Simulation summary

| compound | space group | system | theory | remark | calculated smallest valence-to-conduction band gap at the same k-point [eV] | experiment |
|---|---|---|---|---|---|---|
| Y3AlN4 | Pm | - | HSE03 | - | 2.615 | - |
| AgBiPCl | Pmn21 | - | PBE0 | doubtful: the result may have an error that comes from the set-up or the analysis | 1.100 | - |
| ordered AlP0.5As0.5 | Cm | under uniaxial strain of +1% in the [100] direction | LAK | - | 2.404 | - |
| cubic SrTiO3 | Pm-3m | on the lattice of BaTiO3 | GW (G0W0@LDA) | - | 3.460 | unstrained SrTiO3 (cubic perovskite, Pm-3m): smallest direct gap = 3.77 eV (single crystal, 300 K, spectroscopic ellipsometry) |